[r²SCAN+rVV10] GdWO4Br (gadolinium bromide tungstate) in P-1: volume per atom = 17.9 Å3/atom
[r2SCAN] Ru3Sn2S2 in R-3m (remark: the magnetic order is undecided): magnetic moment = 0.00 μ_B/atom
[r2SCAN] FeMo(SO4)3 in R-3: heat of formation = -1.52 eV per atom
[r2SCAN] ScMnCo4 in F-43m: magnetic moment = 1.65 μ_B/atom
[r2SCAN] Mg2RuZn in F-43m: heat of formation = -0.02 eV per atom
[HSE06] BaP3 in C2/m: calculated lowest direct bandgap = 1.29 eV
[HSE06] KTlCl4 in I4_1/a: calculated band gap = 3.67 eV
[r²SCAN+rVV10] RbCuBr3 in Pbcn: crystal density = 4.47 g/cm³, energy above the lowest-energy combination of other phases = 13 meV/atom, cohesive energy per atom = 2.94 eV per atom
[r2SCAN] Ba3V2O8 in R-3m: heat of formation = -3.16 eV per atom
[r²SCAN+rVV10] CsAu(CN)2 in R-3m: heat of formation = -0.07 eV per atom
[HSEsol] Cu3PS4 (copper(I) tetrathiophosphate) in I-42m: volume per atom = 16.9 Å3/atom; vs measured: Cu3PS4 (Pmn21): volume = 17.52 Å³/atom (diffraction)
[r²SCAN+U] Be2CrF6 in C2/m: max. atomic moment = 2.91 μ_B, magnetic polarization J = 0.00 T, E(lowest non-FM order) − E(FM) = -513 meV per magnetic atom
[r2SCAN] SmFeO3 in R3c (remark: 4f moments left out): max. atomic moment = 3.77 μ_B, magnetic polarization J = 0.00 T, E(lowest non-FM order) − E(FM) = -315 meV per magnetic atom; vs measured: SmFeO3 (orthorhombically distorted perovskite, Pnma): saturation magnetisation = 0.00839 T
[r2SCAN] CsBa2Cr2F11 in I4/mmm: volume per atom = 17.2 Å3/atom; vs measured: volume = 17.24 Å³/atom (293 K, diffraction)
[r2SCAN] Cu3MnFeS4 in I-42m: crystal density = 4.54 g/cm³, energy above the lowest-energy combination of other phases = 36 meV/atom, cohesive energy per atom = 4.02 eV per atom
[HSE06] BaP2N4 in Ama2: calculated band gap = 4.87 eV
[r²SCAN+rVV10] NiSeS in Pc: crystal density = 5.32 g/cm³, energy above the lowest-energy combination of other phases = 113 meV/atom, cohesive energy per atom = 3.85 eV per atom
[r²SCAN+rVV10] BeCN2 in Pmmn: heat of formation = -0.53 eV per atom
[PBE] LaCrMnGe2 in P4_2/mmc: volume per atom = 19.1 Å3/atom
[r²SCAN+rVV10] MgNb2N in P6_3/mmc: heat of formation = -0.59 eV per atom
[r2SCAN] Fe2OsAs6 in Pnnm: heat of formation = -0.17 eV per atom
[PBE] monoclinic bismuth vanadium tetraoxide in C2/c: volume per atom = 12.7 Å3/atom; vs measured: volume = 12.88 Å³/atom (295 K, diffraction)
[r2SCAN] ZnTa2O6 in Pbcn: magnetic moment = 0.00 μ_B/atom
[r2SCAN] UGa2 in P6/mmm: magnetic moment = 0.00 μ_B/atom; vs measured: saturation moment per atom = 0.903 μB (AlB2 type, magnetization)